Computed values

According to HSE06, W2B3 (Imm2) (remark: without LO-TO splitting) has a top optical phonon of 836 cm⁻¹.

According to r²SCAN, Cd2CaLi2Te4 (C2/m) (remark: without LO-TO splitting) has a top optical phonon of 248 cm⁻¹.

At the PET-OMat-S (machine-learned potential) level, LaO2 (C2/m) (remark: without LO-TO splitting) shows a top optical phonon of 827 cm⁻¹.

According to PBEsol, cubic BaFeO3 (Pm-3m) (+2.4% biaxial strain in the (111) plane, other dimensions held) (remark: without LO-TO splitting) has a top optical phonon of 423 cm⁻¹.

At the PET-OMAD-S (machine-learned potential) level, NbTa2MoC4 (Pmmm) (remark: without LO-TO splitting) shows a top optical phonon of 692 cm⁻¹.

At the r2SCAN+D3(BJ)-ATM level, rhombohedral CuScO2 (remark: without LO-TO splitting) shows a top optical phonon of 707 cm⁻¹.

According to HSE06, GaCo2Sc3 (P4/mmm) (remark: doubtful; without LO-TO splitting) has a top optical phonon of 264 cm⁻¹.

According to r²SCAN, ZrHf2CN2 (P3m1) (-1.5% [11-20] uniaxial strain) (remark: without LO-TO splitting) has a top optical phonon of 615 cm⁻¹.

According to HSE06, Tl2SeSO5 (P1) (on the lattice of Cs2SeSO5) (remark: without LO-TO splitting) has a top optical phonon of 1106 cm⁻¹.

According to PET-OMat-S (machine-learned potential), Mn2BaSbAs (I4mm) (remark: not the ground state; without LO-TO splitting) has a top optical phonon of 270 cm⁻¹.

At the GFN1-xTB (tight binding) level, rhombohedral Bi2Te3 (R-3m) (-1.2% [1-100] uniaxial strain) (remark: without LO-TO splitting) shows a top optical phonon of 177 cm⁻¹. In the lab, unstrained Bi2Te3 (R-3m) shows a highest zone-centre phonon of 134 cm⁻¹ (single crystal, 298 K, A1g Raman mode, bulk, Raman spectroscopy).

At the optPBE-vdW level, Cu2CaSiS4 (I-42m) (+1.6% [100] uniaxial strain) (remark: without LO-TO splitting) shows a top optical phonon of 489 cm⁻¹.

At the MACE-MPA-0 (machine-learned potential) level, Nb4InSiC2 (P-6m2) (remark: without LO-TO splitting) shows a top optical phonon of 508 cm⁻¹.

At the MACE-MPA-0 (machine-learned potential) level, AuSr2O4 (I4/mmm) (remark: without LO-TO splitting) shows a top optical phonon of 532 cm⁻¹.

At the LDA level, chalcopyrite GaAgSe2 (+2.4% [110] uniaxial strain) (remark: without LO-TO splitting) shows a top optical phonon of 252 cm⁻¹. Measurements on unstrained GaAgSe2 (I-42d) find a highest zone-centre phonon of 252 cm⁻¹ (by infrared spectroscopy).

At the r²SCAN level, Ca4RbKCs2Sb4 (I4mm) (-0.5% [100] uniaxial strain) (remark: without LO-TO splitting) shows a top optical phonon of 226 cm⁻¹.